Calculated properties

Within MACE-MPA-0 (machine-learned potential), hexagonal MoP is found to have an average volume per atom of 14 Å³/atom. As measured, it has a volume of 14.35 Å³/atom (diffraction).
In4Se3S (space group #156) was studied in PBE+D3(BJ), where its ΔE_f equals -0.5 eV atom⁻¹.
Within DFT (PBE), cubic BaTiO3 (started as Pmmm) is found to have an average volume per atom of 13 Å³/atom. When it is measured, the volume is 13.14 Å³/atom (298 K, diffraction).
Within DFT (PBE), Pb5SnS3Se3 (space group #8) (remark: without LO-TO splitting) is found to have a top zone-centre optical mode of 206 cm-1.
Within PBE+D3(BJ), B1 BaSe (at 1.5 GPa) is found to have an average volume per atom of 35 Å³/atom. In the lab, BaSe (Fm-3m) at ambient pressure shows a volume of 35.94 Å³/atom (diffraction).
Within DFT-LDA, a nanosheet of Tl2ClI (remark: without LO-TO splitting) is found to have a top zone-centre optical mode of 153 cm-1.
Within r2SCAN meta-GGA, PbCaFeNbO6 (space group #216) is found to have a theoretical band gap of 0.0 eV.
Within r2SCAN meta-GGA, BN (space group F-43m) (+2.4% uniaxial strain along [110], other dimensions held) is found to have a frequency of the lowest Γ-point optical mode (negative values denote imaginary frequencies) of 972.0 cm-1 and a direction-averaged optical dielectric constant of 4.487. Experimentally, unstrained BN (cubic, F-43m) has an electronic permittivity of 4.5 (300 K).
Hf2Si2PI (space group #99) was studied in DFT (PBE), where its C44 equals 34.04 GPa.
AgLiTa2O6 (space group #146) was studied in SevenNet-l3i5 (machine-learned potential), where its ΔE_f equals -2.3 eV atom⁻¹.
Within DFT (PBE), Co2PtPd (space group #99) (-1.2% biaxial strain in the (110) plane) is found to have a magnetic moment of 1.1 μB per atom.
MnFe2Pd3 (space group #123) (+4.5% shear strain between [001] and [100]) was studied in DFT (PBEsol), where its near-Fermi-level density of states (DOS, window half-width ≈ 0.2 eV) equals 0.731 states/eV per atom, its spin polarisation near the Fermi level equals -60.62 % and its maximum atom-resolved spin moment equals 3.778 μ_B.
Within DFT-LDA, MoVS4 (space group #164) (-0.5% uniaxial strain along [1-100]) is found to have a near-Fermi-level density of states (DOS, window half-width ≈ 0.4 eV) of 0.389 states/eV per atom and a maximum atom-resolved spin moment of 0.000 μ_B.
Within DFT (PBE), Li2NiZrO4 (space group #12) (-2.4% uniaxial strain along [010]) is found to have an average volume per atom of 10 Å³/atom.
Within optB88-vdW, CaF2-type CoSi2 (remark: without LO-TO splitting) is found to have a top zone-centre optical mode of 316 cm-1.
Within PET-OMAD-S (machine-learned potential), HfSiO4 (space group #65) (-2% biaxial strain in the (001) plane) is found to have a frequency of the lowest Γ-point optical mode (negative values denote imaginary frequencies) of 114.8 cm-1.
SbBP2 (space group #160) was studied in DFT (PBE), where its ρ equals 4.161 g/cm^3, its mean nearest-neighbour (NN) spacing equals 2.147 Å, its lattice parameter a equals 3.437 Å, its lattice constant c equals 22.76 Å and its average of the 4 shortest interatomic distances from the Sb site equals 2.769 Å.
CaPd2P2 (space group #139) was studied in DFT (PBE), where its ΔE_f equals -0.9 eV atom⁻¹.
Within DFT (PBE), Ta2NbWO8 (space group #12) (Immm order) is found to have a lattice parameter a of 9.979 Å, a b of 5.704 Å, a lattice constant c of 4.989 Å, a ρ of 8.966 g/cm^3 and a mean nearest-neighbour (NN) spacing of 2.018 Å.
Within rSCAN, FePtNi2 (space group #99) (remark: doubtful: it includes the strain energy of another functional's geometry) is found to have a ΔE_f of -0.1 eV atom⁻¹.
KCO2 (space group #55) (+1.5% shear strain between [010] and [001]) was studied in PET-OMat-S (machine-learned potential), where its total energy per atom referenced to zero strain equals 0.070 meV atom⁻¹ and its shear stress τ equals 0.088 GPa.
Ba2SrTi3O9 (space group #25) (-2.4% uniaxial strain along [001]) was studied in DFT (PBE), where its theoretical band gap equals 1.8 eV.
WSiGe (space group P3212) (+1.5% uniaxial strain along [0001]) was studied in r²SCAN+D3(BJ)-ATM, where its total energy per atom referenced to zero strain equals 3.050 meV atom⁻¹ and its longitudinal stress in uniaxial tension (+) or compression (−) equals 4.577 GPa.
Within PET-OMat-S (machine-learned potential), BeCd3Hg3S7 (space group #160) is found to have an average volume per atom of 25 Å³/atom.